DFT results

Compound; Space group; Case; Theory; Remark; Result; experimental value
Hg3Zn4S7; I-4m2, tetragonal; -; PET-OMAD-S (machine-learned potential); -; "elastic stiffness coefficient c44 35.29 GPa; VRH Poisson's ratio 0.339; polycrystalline longitudinal elastic wave velocity vl 4.121 km/s; transverse acoustic velocity vT in polycrystalline form 2.032 km/s; θD from elastic constants 243.8 K"; -
InAl3BiAs3; Pm, monoclinic; -; TASK; -; calculated direct band gap 1.182 eV; -
pyrite-type MgO2; -; -; HISS; -; calculated direct band gap 8.136 eV; MgO2 (Pa-3): optical gap 4.41 eV (nanostructure, UV-Vis absorption)
MgZr3Ti2; P4/mmm, tetragonal; -; r²SCAN; -; "DOS within ~0.2 eV of EF 1.006 states/eV per atom; free-carrier plasma energy averaged over all directions 3.605 eV; in-plane Drude plasma frequency 3.967 eV; c-axis unscreened plasma energy 2.740 eV; product of resistivity and electron mean free path, averaged over directions 13.35 10⁻¹⁶ Ω m²; bulk resistivity × MFP, basal plane 10.71 10⁻¹⁶ Ω m²"; -
Zr4RuCu; Cmmm; +1% biaxial strain in the (100) plane; HISS; -; volume 19.4 Å³/atom; -
InAlN2; P-4m2, tetragonal; -; LDA; -; calculated direct band gap 1.210 eV; Al0.5In0.5N (alloy, wurtzite, P63mc): optical gap 2.56 eV (film, sputtered on sapphire, degenerate n-type 10^20-10^21 cm-3, Burstein-Moss shifted)
Pb4S2SeTe; P4mm, tetragonal; -; HISS+SOC; doubtful: the k-points may have missed a band edge, or a crossing of bands; calculated direct band gap 0.476 eV; -
NaInS2; R-3m, rhombohedral; -; MACE-MPA-0 (machine-learned potential); -; volume 21.5 Å³/atom; volume 20.76 Å³/atom (diffraction)